Computed values

Within DFT (PBEsol), InGa₅P₆ in #25 (+2.25% shear, axes [100] and [010]) is found to have an average nearest-neighbor distance of 2.367 Å, a minimum first-shell coordination distance d_min of In of 2.497 Å and a longest In bond length in the first coordination shell of 2.521 Å.
Within PBEsol+DMFT, Ti₃Sn in #59 (+2% [001] uniaxial strain) is found to have a highest long-lived on-site d-electron moment in the paramagnetic (PM) phase of 0.260 μ_B, a largest instantaneous d-shell moment m_inst of 1.697 μ_B and a mass enhancement factor of 1.301.
Within MACE-MPA-0 (machine-learned potential), PbZnOTe in #186 is found to have a bulk modulus B0 of 41 GPa.
Within DFT (r2SCAN), TiIr in #221 (at 4 gigapascals) (remark: doubtful) is found to have an average Fermi velocity of 2.968 10⁵ m/s.
TlSbF8 in Amm2 was studied in hybrid DFT (HSE06), where its calculated direct band gap equals 3.471 eV and its median of the energy distribution of optical transitions equals 12.83 eV.
Within HISS, Ge₃Sn₂Se₂Te₃ in #12 (remark: doubtful: the gap is so narrow that the bands may be inverted) is found to have a CBM effective mass of 0.12 m_e.
Cd₅HgS₅Se in #8 was studied in Stillinger-Weber (force field), where its Voigt–Reuss–Hill shear modulus equals 36.56 GPa, its Young's modulus (Voigt–Reuss–Hill average) equals 91.30 GPa, its Hill-averaged Poisson ratio equals 0.249, its polycrystalline longitudinal sound velocity equals 4.470 km s⁻¹, its S-wave velocity of the polycrystalline material equals 2.586 km s⁻¹ and its θD from elastic constants equals 290.9 K.
HRhS₂ in #31 was studied in r²SCAN+D3(BJ), where its heat of formation equals -0.48 eV atom⁻¹.
Within r²SCAN-L, NpPd₂Si₂ in #139 (biaxially strained by +2.4% in the (110) plane) (remark: not the ground state) is found to have an average DOS within approximately ±0.2 eV of the Fermi level of 0.794 states/eV per atom, a DOS spin polarization near EF of 28.41 % and a maximum local spin moment of 3.659 μ_B.
AgC₄N₃ in #46 was studied in PBEsol+D3, where its calculated direct band gap equals 3.381 eV.
Experimentally, ZnSnSb2 (I-42d) has a band gap of 0.4 eV (chalcopyrite). ZnSnSb2 in I-42d was studied in HISS, where its calculated direct band gap equals 0.905 eV.
Experiment gives C14H14Cl2HgN2O (P-1) a = 7.972, b = 9.355, c = 10.602 Å (single crystal, 293 K, single-crystal X-ray diffraction, on the paper's own axes). Within HSE06+D3, C₁₄H₁₄Cl₂HgN₂O in #2 is found to have a length of lattice vector a of 7.994 Å, a cell parameter along the b axis of 9.243 Å, a unit-cell edge length c of 10.43 Å, a ρ of 2.170 g cm⁻³ and an average nearest-neighbor distance of 1.253 Å.
Within MACE-MPA-0 (machine-learned potential), CoAu₅Al₂Bi₂ in #156 is found to have a heat of formation of -0.02 eV atom⁻¹.
Within r²SCAN+D3(BJ), CTe₂ in #62 (remark: doubtful) is found to have a length of lattice vector a of 9.142 Å.
Within hybrid DFT (HSE06), TiIrRhAl in #119 is found to have a heat of formation of -1.24 eV atom⁻¹.
SrAsH in #160 (biaxially strained by -1.5% in the (0001) plane) was studied in B1WC, where its calculated direct band gap equals 2.403 eV and its median of the energy distribution of optical transitions equals 5.354 eV.
Within r²SCAN+D3(BJ), CH₃F in #14 is found to have a calculated direct band gap of 7.747 eV.
Cs2PtIClBr2 in Pm was studied in DFT (r2SCAN), where its Voigt–Reuss–Hill shear modulus equals 5.71 GPa, its Young's modulus (Voigt–Reuss–Hill average) equals 14.26 GPa, its Hill-averaged Poisson ratio equals 0.249, its polycrystalline longitudinal sound velocity equals 1.981 km s⁻¹ and its S-wave velocity of the polycrystalline material equals 1.145 km s⁻¹.
Within DFT (r2SCAN), In4NAs3 in P3m1 (on the lattice of In4NP3) is found to have a bulk modulus B0 of 94 GPa.
Within BEEF-vdW, PtAl4Ga in P4/mmm is found to have a mean atomic volume of 18.2 Å^3/atom.
SrAlGeH in #156 was studied in MS2, where its calculated direct band gap equals 1.429 eV.
LiAs₃O₈ in #12 (biaxially strained by +1.5% in the (001) plane) was studied in DFT (r2SCAN), where its length of lattice vector a equals 8.015 Å, its cell parameter along the b axis equals 5.364 Å, its unit-cell edge length c equals 6.581 Å, its ρ equals 4.232 g cm⁻³, its average nearest-neighbor distance equals 1.726 Å and its minimum first-shell coordination distance d_min of O equals 1.622 Å.
MnFePtCo in #44 (-1.2% [100] uniaxial strain) was studied in DFT (PBEsol), where its mean atomic volume equals 11.8 Å^3/atom.
Within DFT (r2SCAN), In₄N₃P in #8 (biaxially strained by +2.4% in the (001) plane) is found to have a longest P bond length in the first coordination shell of 2.500 Å and a strain along the (001) plane normal of -2.107 %.
Sr₄Sb₂O in #107 was studied in hybrid DFT (HSE06), where its mean atomic volume equals 30.7 Å^3/atom.
C7H3F2N in P21/m (at 1 GPa) was studied in HSE06+D3(BJ), where its lowest optical phonon frequency at Γ (imaginary shown as negative) equals 41.34 1/cm.
Ti₄GaC₂O in #187 was studied in MACE-MPA-0 (machine-learned potential), where its lowest optical phonon frequency at Γ (imaginary shown as negative) equals 78.01 1/cm.
Within rev-vdW-DF2, Ge2SeTe in Pmn21 is found to have a calculated bandgap energy of 0.25 eV.
SrLa₄Mg in #123 was studied in DFT (r2SCAN) (remark: without LO-TO splitting), where its highest Γ-point phonon frequency equals 186 1/cm.
V₂Se₅ in #11 was studied in BEEF-vdW, where its average DOS within approximately ±0.4 eV of the Fermi level equals 0.479 states/eV per atom, its DOS spin polarization near EF equals 51.11 % and its maximum local spin moment equals 1.263 μ_B.
SrCu₃InS₄ in #40 was studied in PET-OMat-S (machine-learned potential), where its heat of formation equals -0.72 eV atom⁻¹.
Nb3GaN in Cmcm was studied in DFT (r2SCAN), where its mean atomic volume equals 14.5 Å^3/atom.